With hybrid DFT (HSE06), we obtain for CO2 (#5) a V/N of 9 A^3/atom. Experiment gives CO2 (Pa-3) a volume of 14.82 Å³/atom (150 K, diffraction).
With DFT-PBEsol, we obtain for the Ti-Al-Cu compound TiAl3Cu12 (#42) a V/N of 12 A^3/atom.
Calculations on Ag4Te3SeS2 (Cm) with SG4 yield a V/N of 25 A^3/atom.
Calculations on BeO2 (beryllium oxide) (#205) with DFT (r2SCAN) yield a V/N of 7 A^3/atom.